DFT results

tetragonal NaNd5Se8 (I-4, no. 82) by r²SCAN+rVV10 => atomic volume 25.2 Å3/atom
tetragonal Cs2In7Sb (P-4m2, no. 115) by r²SCAN+rVV10 => atomic volume 32.3 Å3/atom
hexagonal Sr5Sn3 (P63/mcm, no. 193) by DFT-r2SCAN => atomic volume 38.8 Å3/atom; vs measured: Sr5Sn3 (I4/mcm): volume = 36.60 Å³/atom (diffraction)
monoclinic La2Al2Ge3 (C2/m, no. 12) by r²SCAN+rVV10 => atomic volume 23.6 Å3/atom
hexagonal ZrNi2Zn3 (P6/mmm, no. 191) by r²SCAN+rVV10 => atomic volume 13.8 Å3/atom
cubic GdRhTe (F-43m, no. 216) by DFT-r2SCAN => atomic volume 23.4 Å3/atom
BiAsTe3 (P21/m) by r²SCAN+rVV10 => atomic volume 32.8 Å3/atom
tetragonal LaScSi (I4/mmm, no. 139) by DFT-r2SCAN => atomic volume 25.7 Å3/atom
orthorhombic Ca2YAu3 (Cmcm, no. 63) by r²SCAN+rVV10 => atomic volume 24.3 Å3/atom
LiAlTe2 (I-42d) by r²SCAN+rVV10 => atomic volume 29.8 Å3/atom
trigonal MgZn2Sb2 (P-3m1, no. 164) by DFT-r2SCAN => atomic volume 23.4 Å3/atom
orthorhombic SrNH (Pnma, no. 62) by optB86b-vdW => atomic volume 13.7 Å3/atom